DFT results

[r2SCAN meta-GGA] MoVO3F2 in Cmcm, no. 63: largest on-site spin moment = 2.470 μ_B
[GGA-PBE] ZnHfP2 in R3m, no. 160, at 4 GPa: unit-cell edge length a = 3.989 Å, c = 18.93 Å, crystal density = 5.842 g/cm^3, mean nearest-neighbor separation = 2.395 Å, minimum distance from Hf to its nearest neighbors = 2.414 Å, longest Hf–X distance (X = first-shell neighbor) = 2.508 Å
[SevenNet-0 (machine-learned potential)] GeHfO2S in P4/mmm, no. 123: bulk modulus B = 133 GPa
[PBEsol+D3(BJ)] Ge2N2O in Imm2: harmonic average of the effective mass of holes over crystal directions = 1.458 m0
[PET-OMat-S (machine-learned potential)] LiFe6Ge4 in R-3m, no. 166, +1.5% biaxial strain in the (0001) plane: total energy per atom referenced to zero strain = 5.075 meV per atom, average in-plane stress (σ_xx + σ_yy)/2 (tensile > 0) = 4.035 GPa
[RPBE] ZrSnSe4, 2D form: E_vac − E_F = 5.87 eV
[GGA-PBEsol] NiAuSn8 in C222, -2.25% uniaxial strain along [010]: longest Ni–X distance (X = first-shell neighbor) = 2.702 Å, mean transverse normal strain = 0.571 %
[GGA-PBE] Ga3PAs2 in Cm, +1.2% uniaxial strain along [001]: volume = 22.9 A^3/atom
[DFT-LDA] CdZnS2 in Cm, on the lattice of CdZnSe2: computed E_g^dir = 0.831 eV
[mBJ] Ruddlesden-Popper strontium orthostannate in I4/mmm, no. 139, +0.8% biaxial strain in the (110) plane (remark: doubtful): harmonic average of the effective mass of holes over crystal directions = 1.721 m0
[GLLB-SC] SnSSe, 2D form, -1.2% uniaxial strain along a shortest lattice vector: harmonic average of the effective mass of holes over crystal directions = 0.413 m0
[TPSS] VNbO4 in Imm2 (remark: doubtful: so small a gap may close between the k-points): computed bandgap = 0.03 eV
[r2SCAN meta-GGA] CdCrB3O7 in Cmme, no. 67: largest on-site spin moment = 2.900 μ_B
[GGA-PBE] Ba4NiZn in F-43m, no. 216: computed E_CBM − E_VBM over the mesh k-points only (may exceed the true E_g, taken as 0 if below 0.1 eV) = 0.00 eV
[r2SCAN+rVV10] anhydrite (calcium sulfate) in Cmcm, no. 63, -0.5% biaxial strain in the (100) plane: effective mass of electrons = 0.52 m0
[GGA-PBEsol] AgY2Ge2 in P4/mbm, +1% biaxial strain in the (100) plane: total energy per atom referenced to zero strain = 1.943 meV per atom, average in-plane stress (σ_xx + σ_yy)/2 (tensile > 0) = 1.429 GPa
[GGA-PBEsol] InGaSb2 in P3m1: lowest zone-center optical phonon frequency (negative if imaginary) = 31.24 cm^-1
[GFN1-xTB (tight binding)] BAs in P-6m2: bulk modulus B = 74 GPa; vs observed: BAs (cubic, F-43m): bulk modulus = 148 GPa
[LAK] Nb2WVO8 in Cmm2, -4.5% biaxial strain in the (001) plane, other dimensions held: mean density of states in a window of roughly ±0.4 eV centred on E_F = 0.234 states/eV per atom, spin polarization near the Fermi level = 40.71 %, largest on-site spin moment = 1.935 μ_B
[GGA-PBE] copper selenate in Cmcm, no. 63: volume = 12.7 A^3/atom
[DFT-LDA] GeSb2STe3, 2D form: formation energy = -0.13 eV/atom
[GGA-PBE] manganese metavanadate in C2/m, no. 12, at 16 GPa: volume = 10.0 A^3/atom
[GGA-PBEsol] MoSeTe, 2D form: CBM depth below vacuum = 3.68 eV
[SevenNet-0 (machine-learned potential)] MgCuAl4O8 in F-43m: G_H = 72.36 GPa, Young's modulus E in the Hill approximation = 191.3 GPa, C11 = 235.9 GPa, C12 = 150.6 GPa, C44 = 103.0 GPa
[vdW-DF-cx] TaZr3Si3Ge in Pm: volume = 17.2 A^3/atom
[PBE+D3(BJ)] AlB7N8 in P-6m2, at 3 GPa: (V − V_0)/V_0 = -7.645 %
[rev-vdW-DF2] GeBi4Te7 in P-3m1, no. 164, -1% uniaxial strain along [0001]: unit-cell edge length a = 4.397 Å, c = 23.81 Å, crystal density = 7.505 g/cm^3, mean nearest-neighbor separation = 3.077 Å, minimum distance from Ge to its nearest neighbors = 3.019 Å, longest Ge–X distance (X = first-shell neighbor) = 3.019 Å; vs observed: unstrained GeBi4Te7 (GeSb4Te7 type, trigonal, P-3m1): a = 4.36 Å; unstrained GeBi4Te7 (trigonal, P-3m1): density = 7.638 g/cm³ (calculated from lattice parameters)
[GGA-PBEsol] HfZr3C4 in Pm-3m, no. 221: crystal density = 8.237 g/cm^3, mean nearest-neighbor separation = 2.327 Å, unit-cell edge length a = 4.654 Å, mean bond length between the Hf site and its 6 nearest neighbours = 2.327 Å
[GGA-PBEsol] defect chalcopyrite CdGa2Se4 in I-4: volume = 25.3 A^3/atom; vs observed: volume = 25.28 Å³/atom (diffraction)
[DFT-LDA] NbFeSb in F-43m: formation energy = -0.44 eV/atom
[PBE+U] NiZrO3 in R-3, no. 148: net spin moment = 0.00 μB per atom
[GGA-PBEsol] L10 FeNi, -3% uniaxial strain along [110]: unit-cell edge length a = 2.451 Å, c = 3.564 Å, crystal density = 8.896 g/cm^3, mean nearest-neighbor separation = 2.451 Å, minimum distance from Fe to its nearest neighbors = 2.451 Å, longest Fe–X distance (X = first-shell neighbor) = 2.513 Å; vs observed: unstrained FeNi (tetrataenite, P4/mmm): density = 8.275 g/cm³ (calculated from cell); unstrained FeNi (tetrataenite, tetraauricupride type, P4/mmm): a = 2.533, c = 3.582 Å (primitive tetragonal cell, Z=1)